Simulation summary

r2SCAN run on manganese bismuth (No. 194), under biaxial strain of -1.2% in the (0001) plane finished: electronic density of states near the Fermi level (within about 0.2 eV) = 0.395 states/eV per atom, avg. Fermi velocity vF = 5.952 10⁵ m/s, spin polarisation near the Fermi level = -2.43 %, maximum site-projected spin moment = 3.777 Bohr magnetons [observed: unstrained MnBi (P63/mmc): ordered moment = 3.9 μB (single crystal, for Mn, 5 K, single-crystal neutron diffraction)]
LDA run on ordered MnSe0.25Te0.75 (No. 99), under biaxial strain of -1% in the (001) plane finished: net spin moment = 0.00 μB per atom
LDA run on AgCu2Au (P3m1), +2.4% biaxial strain in the (10-10) plane finished: electronic density of states near the Fermi level (within about 0.2 eV) = 0.286 states/eV per atom, avg. Fermi velocity vF = 11.63 10⁵ m/s
r2SCAN run on NiPtSi2 (No. 31) finished: electronic density of states near the Fermi level (within about 0.2 eV) = 0.270 states/eV per atom
PBE run on PbZrBa2O6 (No. 123), under biaxial strain of -3% in the (001) plane finished: average volume per atom = 15.1 Å³ per atom
EAM (force field) run on L12 FePd3 finished: G_VRH = 58.63 GPa, Hill-averaged Young's modulus = 160.0 GPa, elastic stiffness constant C11 = 242.2 GPa, elastic stiffness constant C12 = 174.0 GPa, elastic stiffness constant C44 = 84.30 GPa, Poisson's ratio νH in the Hill approximation = 0.364 [observed: C11 = 206 GPa (L12 ordered (Cu3Au type), 80 K), C44 = 90 GPa (L12 ordered (Cu3Au type), 80 K)]
MACE-MPA-0 (machine-learned potential) run on nickel disilicide (No. 164) finished: E_f = -0.10 eV atom⁻¹ [observed: NiSi2 (Fm-3m): formation enthalpy = -86.5 kJ/mol, or -0.299 eV/atom (298 K)]
PBEsol run on PtVSi (No. 216) finished: electronic density of states near the Fermi level (within about 0.2 eV) = 0.797 states/eV per atom, avg. Fermi velocity vF = 1.729 10⁵ m/s, spin polarisation near the Fermi level = 94.57 %, G_VRH = 51.29 GPa, Hill-averaged Young's modulus = 141.1 GPa, elastic stiffness constant C11 = 228.5 GPa
SevenNet-0 (machine-learned potential) run on disodium oxide (No. 224) (remark: without LO-TO splitting) finished: top zone-centre optical mode = 448 cm⁻¹
r2SCAN run on Ti2PbSrO6 (No. 123), under biaxial strain of -1% in the (001) plane finished: perpendicular strain ε⊥ along the (001) normal = 0.732 %
rev-vdW-DF2 run on 2H-WSe2 (P63/mmc), -2.25% biaxial strain in the (0001) plane finished: average volume per atom = 20.2 Å³ per atom [observed: unstrained WSe2 (P63/mmc): volume = 20.26 Å³/atom (diffraction)]
PET-MAD-S 1.6 (machine-learned potential) run on AlN (P-6m2), started as WC type (remark: doubtful: it includes the strain energy of another functional's geometry) finished: E_f = -0.87 eV atom⁻¹ [observed: AlN (hexagonal, P63mc): formation enthalpy = -318.6 kJ/mol]
rev-vdW-DF2 run on TaSnPtS6 (P3m1), -2% uniaxial strain along [1-100] finished: average volume per atom = 20.2 Å³ per atom
PW91 run on Cd2SeTe (P-6m2) finished: electronic density of states near the Fermi level (within about 0.2 eV) = 0.158 states/eV per atom, avg. Fermi velocity vF = 3.701 10⁵ m/s
PBE run on ZnAgZrC2 (No. 119), under biaxial strain of -0.8% in the (001) plane finished: lattice parameter a = 4.025 Å, unit-cell edge length c = 11.70 Å, density ρ = 5.056 g/cm^3, mean NN distance = 2.126 Å, min. C–1NN distance = 2.091 Å, first-shell C bond distance (max.) = 2.178 Å
r2SCAN run on lithium peroxide (No. 131) finished: average volume per atom = 10.3 Å³ per atom [observed: LiO (P63/mmc): volume = 8.47 Å³/atom (diffraction)]
r2SCAN run on Al2GaSb2As (No. 44), under biaxial strain of +0.5% in the (001) plane finished: lattice parameter a = 4.276 Å, b = 12.80 Å, unit-cell edge length c = 5.968 Å, density ρ = 4.493 g/cm^3, mean NN distance = 2.540 Å, min. Ga–1NN distance = 2.533 Å
PW91 run on BST50 (No. 38), with the lattice vectors of BaSrHf2O6 finished: effective mass of electrons = 1.14 mₑ
PET-OMat-S (machine-learned potential) run on alpha-strontium disilicide finished: G_VRH = 29.97 GPa, Hill-averaged Young's modulus = 76.80 GPa, elastic stiffness constant C11 = 83.84 GPa, elastic stiffness constant C12 = 45.81 GPa, elastic stiffness constant C44 = 40.66 GPa, Poisson's ratio νH in the Hill approximation = 0.281
PBEsol run on Pb2Ca (No. 194), under biaxial strain of -1% in the (0001) plane finished: calculated Eg = 0.00 eV
PBE+D3(BJ) run on AgSbCl4 (No. 12), under biaxial strain of +3% in the (100) plane (remark: doubtful) finished: harmonic mean of the directional hole effective masses = 2.259 mₑ
CHGNet 0.3.0 (machine-learned potential) run on TiSi2O6 (C2), -1% biaxial strain in the (001) plane finished: average volume per atom = 15.8 Å³ per atom
PBE run on Re4KRbAs4 (No. 12), under biaxial strain of +1.5% in the (010) plane finished: electronic density of states near the Fermi level (within about 0.2 eV) = 0.514 states/eV per atom
PET-OMat-S (machine-learned potential) run on ordered GeS0.5Se0.5 (No. 166) finished: G_VRH = 33.92 GPa, Hill-averaged Young's modulus = 85.04 GPa, elastic stiffness constant C11 = 102.0 GPa, elastic stiffness constant C12 = 28.88 GPa, elastic stiffness constant C13 = 43.28 GPa, elastic stiffness constant C33 = 82.95 GPa
MACE-MPA-0 (machine-learned potential) run on TiLuSO6 (No. 149) finished: elastic stiffness constant C44 = 70.17 GPa
PBE run on WC-type molybdenum phosphide finished: average volume per atom = 14.6 Å³ per atom [observed: volume = 14.35 Å³/atom (diffraction)]
PET-OMat-S (machine-learned potential) run on C14 Fe2Hf (No. 194) finished: average volume per atom = 13.9 Å³ per atom
PBE run on AgLa3GeS7 (No. 173), under biaxial strain of +2% in the (0001) plane finished: effective mass of electrons = 1.22 mₑ
PET-OMat-S (machine-learned potential) run on fcc indium finished: average volume per atom = 27.5 Å³ per atom [observed: In (I4/mmm): volume = 26.02 Å³/atom (diffraction)]
PBE run on CuCrAsCl (R3m) finished: harmonic mean of the directional hole effective masses = 1.016 mₑ, maximum site-projected spin moment = 3.035 Bohr magnetons
r2SCAN run on VCrSe4 (No. 74) finished: electronic density of states near the Fermi level (within about 0.4 eV) = 0.584 states/eV per atom, spin polarisation near the Fermi level = 65.64 %, maximum site-projected spin moment = 2.773 Bohr magnetons
PBE run on Cs3ZnCl5 (I4/mcm), -3% uniaxial strain along [110] finished: calculated smallest direct gap = 4.475 eV